Calculated properties

1. vacancy-ordered double perovskite Rb2TiCl6: SevenNet-0 (machine-learned potential) volume 29.9 Å³ per atom; vs measured: volume = 27.13 Å³/atom (diffraction)
2. B3 HfN, -1.2% biaxial strain in the (001) plane: PET-MAD-S 1.6 (machine-learned potential) volume 14.5 Å³ per atom; vs measured: unstrained HfN (Fm-3m): volume = 11.53 Å³/atom (diffraction)
3. TaWCrC in P-6m2: DFT (LDA) volume 12.6 Å³ per atom
4. In4GaN3As2 in R3m, rhombohedral: DFT-PBE volume 19.9 Å³ per atom
5. FeNiN in P4/mmm, tetragonal, +0.5% biaxial strain in the (001) plane: DFT-PBEsol volume 9.4 Å³ per atom
6. ordered CdS0.5Se0.5 in P-4m2, tetragonal: PBE+D3(BJ) volume 26.9 Å³ per atom
7. marcasite FeS2 in Pnnm, -1.6% uniaxial strain along [001]: PET-MAD-S 1.6+D3(BJ) (machine-learned potential) volume 13.1 Å³ per atom; vs measured: unstrained FeS2 (Pnnm): volume = 13.61 Å³/atom (diffraction)
8. ordered Mo0.5W0.5Se2 in P-6m2, hexagonal: rev-vdW-DF2 volume 20.6 Å³ per atom
9. β′-AgZn: DFT-r2SCAN volume 15.5 Å³ per atom; vs measured: volume = 15.72 Å³/atom (diffraction)
10. MoGeSi in I4mm, tetragonal, +1.2% biaxial strain in the (110) plane: DFT-PBEsol volume 14.3 Å³ per atom
11. ordered HgS0.25Se0.75 in P3m1, trigonal: DFT-r2SCAN volume 28.7 Å³ per atom
12. ordered GaP0.375As0.25Sb0.375 in Pm, monoclinic, -1.2% biaxial strain in the (100) plane: DFT (LDA) volume 23.0 Å³ per atom
13. SnHfO3 in R-3, rhombohedral, -1.5% biaxial strain in the (0001) plane: rev-vdW-DF2 volume 17.0 Å³ per atom
14. Zr2SiN4 in I-42d, tetragonal: DFT-PBE volume 12.8 Å³ per atom
15. Ga2AlBAs4 in Pm, -1.5% uniaxial strain along [100]: DFT-PBE volume 21.0 Å³ per atom
16. ordered Sc0.25Ga0.25Al0.5N in P4mm, tetragonal: DFT-PBEsol volume 9.5 Å³ per atom
17. Sr2HfSnO6 in C2/m: DFT-PBEsol volume 13.5 Å³ per atom
18. CrFe2 in Fmmm, orthorhombic, -0.5% biaxial strain in the (001) plane: SevenNet-l3i5 (machine-learned potential) volume 11.1 Å³ per atom
19. hcp Pt in P63/mmc, hexagonal: DFT-r2SCAN volume 15.4 Å³ per atom; vs measured: Pt (Fm-3m): volume = 15.09 Å³/atom (diffraction)
20. rocksalt CdTe, -3% biaxial strain in the (001) plane: PBE+D3(BJ) volume 26.2 Å³ per atom; vs measured: unstrained CdTe (F-43m): volume = 34.01 Å³/atom (diffraction)
21. ordered BaTi0.5Zr0.5O3 in P4/mmm, tetragonal: MACE-MPA-0 (machine-learned potential) volume 14.3 Å³ per atom
22. ordered Ge0.875Si0.125 in Cmm2, orthorhombic: DFT-PBEsol volume 22.5 Å³ per atom
23. MnPtAgPb in P-42m, tetragonal: SevenNet-0 (machine-learned potential) volume 18.9 Å³ per atom
24. hcp Ru in P63/mmc, hexagonal, +0.5% biaxial strain in the (0001) plane: EAM (force field) volume 13.7 Å³ per atom; vs measured: unstrained Ru (P63/mmc): volume = 13.57 Å³/atom (diffraction)
25. ordered Ti6InSn0.5Si0.5 in P-6m2, hexagonal: MACE-MPA-0 (machine-learned potential) volume 17.4 Å³ per atom
26. alpha-cristobalite SiO2 in P43212, tetragonal: MACE-MPA-0 (machine-learned potential) volume 15.5 Å³ per atom; vs measured: volume = 14.27 Å³/atom (296 K, diffraction)
27. Pb2ZrSnO6 in Fm-3m, cubic, at 5 GPa: DFT-PBEsol volume 13.4 Å³ per atom
28. ordered In0.4Ga0.6P0.8As0.2 in Imm2, orthorhombic, -1.6% biaxial strain in the (010) plane: DFT-PBE volume 23.1 Å³ per atom
29. wurtzite InAs in P63mc: DFT-PBE volume 29.5 Å³ per atom; vs measured: InAs (F-43m): volume = 27.79 Å³/atom (diffraction)
30. ScBN2 in P3m1: PET-MAD-S 1.6 (machine-learned potential) volume 10.3 Å³ per atom
31. Na2HCl in R-3m, rhombohedral, -0.8% biaxial strain in the (0001) plane: DFT-PBEsol volume 18.1 Å³ per atom
32. hcp Fe in P63/mmc, hexagonal: DFT-PBE (remark: doubtful) volume 10.2 Å³ per atom; vs measured: Fe (Im-3m): volume = 11.78 Å³/atom (298 K, diffraction)